DFT results

compound  symmetry  system  method  remark  result  measured
HgMgTe₂  Pmn2₁  -  r2SCAN+rVV10  -  bulk modulus 41 GPa  -
PbZrO4  P2/c  (11-1) surface  r²SCAN  -  surface energy 1.1 J/m²  -
MoN  P63/mmc  -  r²SCAN  -  energy of formation -0.5 eV per atom  MoN (phase not stated): formation enthalpy = -17 kcal/mol
Ti₂Fe₄O₉  Cc  (111̄) surface  r²SCAN  -  surface energy 1.1 J/m²  -
CoV₈  I4/mmm  -  PBEsol+DMFT at 600 K with a fixed double counting, paramagnetic  -  paramagnet's gap by DMFT 0.0 eV; mass enhancement by DMFT 1.27; electronic heat capacity coefficient γ by DMFT, per formula unit 33.2 mJ/(mol K²); largest instantaneous local moment along one axis by DMFT 1.89 μB; paramagnet's largest lasting local moment along one axis by DMFT 0.23 μB  -
TeSe  P3₁21  -  r2SCAN+rVV10  -  energy of formation 0.0 eV per atom  -
TaFe  R-3m  -  r2SCAN+DMFT at 600 K with a fixed double counting  -  magnetic ions' share of the states at the poorer edge of the gap by DMFT, taken as 0 if there is no gap or a wide band sets it 0.00 %  -
Ga₂SiTe  I4̄2d  -  AFQMC on cohesion (with the RPA's size correction)  -  cohesive energy by AFQMC 3.443 eV per atom; share of the cohesive energy that comes from correlation 45 %  -
Sb₄Te₃Se₃  Cm  -  r2SCAN+rVV10  -  net moment 0.0 μB per atom  -
CsSb₂S₄  P1̄  -  diffusion Monte Carlo on cohesion (with LDA's fixed nodes)  -  cohesive energy by diffusion Monte Carlo 3.20 eV per atom  -
Ga₆Cr₂Zr₃  Pmmn  j: 0.85, double counting: fixed, bands: pbesol, kelvin: 600  PBEsol+DMFT at 600 K with J = 0.85 eV and a fixed double counting, paramagnetic  -  paramagnet's gap by DMFT 0.0 eV; paramagnet's largest lasting local moment along one axis by DMFT 3.05 μB; largest instantaneous local moment along one axis by DMFT 3.463 μB  -
rock-salt MnN  -  -  r2SCAN+DMFT at 600 K, paramagnetic  -  largest instantaneous local moment along one axis by DMFT 3.41 μB; paramagnet's largest lasting local moment along one axis by DMFT 3.13 μB; paramagnet's gap by DMFT 0.0 eV  -
Rh₅TiSc₂B₂  P4/mbm  -  r²SCAN  -  bulk modulus 215 GPa  -
defect chalcopyrite Ga₂CdS₄  I4̄  -  r2SCAN+rVV10  -  net moment 0.0 μB per atom  -
W₃Ta  Fm3̄m  (331) surface  r²SCAN  -  work function 4.4 eV  -
V₂Ca₃Si₄O₁₄  C2/c  -  r2SCAN+U  -  gain of a spin spiral over the lowest collinear order 0.0 meV per magnetic atom; angle from collinear of the spiral's nearest spins that turn 0.00 °; twist of the spin spiral 0 ° per nm  -
PbBa₃Cl₄F₄  P4mm  -  r²SCAN  -  energy of formation -3.2 eV per atom  -
Ta₂HfB₆  P6/mmm  (112̄6) surface  r²SCAN  -  work function 4.1 eV  -
Zn₂Ti₃N  P4₁32  -  PBEsol  -  shear modulus 102 GPa; Young's modulus 253 GPa  -
SnTi₂C MAX phase  -  (101̄2) surface  r²SCAN  -  work function 3.4 eV  -
Rb₂PbSe₂O₆  R3̄m  (011̄8) surface  r2SCAN+rVV10  -  surface energy 0.3 J/m²  -
Al₂InP₃  Cc  -  DD-RSH-CAM with spin-orbit coupling  -  calculated band gap 2.4 eV  -
InCa₂SbO₆  R3  -  HSE06  -  calculated band gap 4.0 eV  InCa2SbO6 (P21/c): band gap = 4.5 eV (powder, diffuse reflectance)
ZrPtSn  F-43m  -  r²SCAN  -  bulk modulus 146 GPa  -
CsCl-type TlCa  Pm3̄m  -  r²SCAN  -  volume 29 Å³ per atom  volume = 28.47 Å³/atom (diffraction)
MnSc2Se2S2  Imma  (110) surface  r²SCAN  -  ionization potential 6.0 eV  -
Al₁₁O₁₅N  Cm  -  r2SCAN+rVV10  -  energy of formation -3.2 eV per atom  -
Ho₄AsS₃  Pm3̄m  -  r²SCAN  -  volume 21 Å³ per atom  -
Mo₄La₂O₁₅  P1̄  spin polarisation off  r²SCAN  -  shear modulus 19.5 GPa; Young's modulus 52.4 GPa  -
CaB₂C₂  I4/mcm  (001) surface  r²SCAN  may be polar  surface energy 1.9 J/m²  -
La2MgTiO6  P21/c  -  the RPA on formation and cohesion (on r2SCAN's orbitals)  from hcp Ti  formation energy by the RPA -3.51 eV per atom  -
AlMg₂SbN₄  Pmn2₁  -  r²SCAN  -  volume 13 Å³ per atom  -